Simulation summary

1. MnGeN2 (P3m1), -1% biaxial strain in the (0001) plane: LDA (remark: not the ground state) density of states within about 0.2 eV of the Fermi level 0.519 states/eV per atom, mean Fermi velocity 2.374 10⁵ m/s, spin polarisation near the Fermi level -50.91 %, largest spin moment on one atom 1.937 μB; vs observed: unstrained MnGeN2 (Pna21): ordered moment = 3.5 μB (for Mn, 298 K)
2. Ge2C3 (R3m), -3% biaxial strain in the (0001) plane, other dimensions held: r²SCAN (remark: doubtful) density of states within about 0.2 eV of the Fermi level 0.141 states/eV per atom
3. Na6ZnSb2 (C2/m): GGA-PBEsol density of states within about 0.2 eV of the Fermi level 0.246 states/eV per atom
4. tetragonal HfCoNiSi2 (I-4m2), biaxially strained by -2.4% in the (001) plane: GGA-PBEsol density of states within about 0.2 eV of the Fermi level 0.675 states/eV per atom, energy relative to the unstrained cell 13.83 meV/atom, mean in-plane stress, positive in tension -7.381 GPa
5. orthorhombic CuRuRhNiAl4 (Pmm2), shear strain of +2.25% between the [100] and [010] directions: SCAN density of states within about 0.2 eV of the Fermi level 0.423 states/eV per atom
6. bcc Fe (Im-3m): GGA-PBEsol density of states within about 0.2 eV of the Fermi level 0.962 states/eV per atom, mean Fermi velocity 3.982 10⁵ m/s, spin polarisation near the Fermi level 46.95 %, largest spin moment on one atom 2.241 μB, Drude plasma energy (mean over directions) 6.674 eV, resistivity times mean free path, ρλ (mean over directions) 5.425 10⁻¹⁶ Ω m²; vs observed: ordered moment = 2.2 μB (for Fe, neutron scattering), plasma energy = 4.1 eV
7. NiAs-type nickel bismuthide: optB88-vdW density of states within about 0.2 eV of the Fermi level 0.671 states/eV per atom, mean Fermi velocity 6.099 10⁵ m/s
8. orthorhombic IrCu2Al3 (Fmm2): GGA-PBE density of states within about 0.2 eV of the Fermi level 0.329 states/eV per atom
9. YAuCu4 (F-43m), +3% biaxial strain in the (001) plane: GGA-PBEsol density of states within about 0.2 eV of the Fermi level 0.532 states/eV per atom
10. trigonal TaWC2 (P3m1), uniaxial strain ε = -1.2% along [1-100]: r²SCAN density of states within about 0.2 eV of the Fermi level 0.571 states/eV per atom, mean Fermi velocity 3.639 10⁵ m/s, uniaxial stress, positive in tension -1.265 GPa
11. orthorhombic TiVSi2 (Pmmm), shear strain of +3.6% between the [100] and [010] directions: GGA-PBEsol density of states within about 0.2 eV of the Fermi level 0.705 states/eV per atom, mean Fermi velocity 3.777 10⁵ m/s
12. cubic ScN (scandium nitride) (Fm-3m), cell parameters taken from TiN: MS2 density of states within about 0.2 eV of the Fermi level 0.021 states/eV per atom
13. orthorhombic WMoN2 (Pmm2), biaxially strained by -2% in the (100) plane: optB86b-vdW density of states within about 0.2 eV of the Fermi level 0.518 states/eV per atom, energy relative to the unstrained cell 20.08 meV/atom, mean in-plane stress, positive in tension -16.19 GPa
14. trigonal SnTaSeTe3 (P3m1): GGA-PBEsol density of states within about 0.2 eV of the Fermi level 0.815 states/eV per atom
15. tetragonal Ga2AlN2Sb (I-4m2): GGA-PBE density of states within about 0.2 eV of the Fermi level 0.326 states/eV per atom
16. monoclinic Co2Pd2Si3Ge (Pm): LDA density of states within about 0.2 eV of the Fermi level 0.378 states/eV per atom
17. tetragonal CaAgNiP2 (I-4m2): BLYP density of states within about 0.2 eV of the Fermi level 0.321 states/eV per atom
18. hexagonal MoIr (P-6m2): RPBE density of states within about 0.2 eV of the Fermi level 0.810 states/eV per atom, mean Fermi velocity 5.537 10⁵ m/s, energy relative to the P-3m1 structure -296.5 meV/atom
19. RuCoNi (P21/m), +1.5% biaxial strain in the (100) plane, other dimensions held: GGA-PBEsol density of states within about 0.2 eV of the Fermi level 1.452 states/eV per atom, spin polarisation near the Fermi level -16.92 %, largest spin moment on one atom 1.203 μB, energy relative to the unstrained cell 9.249 meV/atom, mean in-plane stress, positive in tension 8.298 GPa
20. tetragonal Cu2PbPAs (P4mm): LDA density of states within about 0.2 eV of the Fermi level 0.325 states/eV per atom
21. Si2GeSn (R3m), -1.5% uniaxial strain along [11-20], other dimensions held: GGA-PBE density of states within about 0.2 eV of the Fermi level 0.070 states/eV per atom, energy relative to the unstrained cell 2.162 meV/atom, uniaxial stress, positive in tension -1.743 GPa
22. CuCl2 (copper(II) chloride), freestanding sheet, +2% in-plane biaxial strain: GGA-PBE (remark: doubtful) density of states within about 0.2 eV of the Fermi level 1.105 states/eV per atom
23. hcp technetium (P63/mmc): r²SCAN density of states within about 0.2 eV of the Fermi level 0.997 states/eV per atom, mean Fermi velocity 5.404 10⁵ m/s
24. cubic Sn3SiGe4 (P-43m): rev-vdW-DF2 density of states within about 0.2 eV of the Fermi level 0.042 states/eV per atom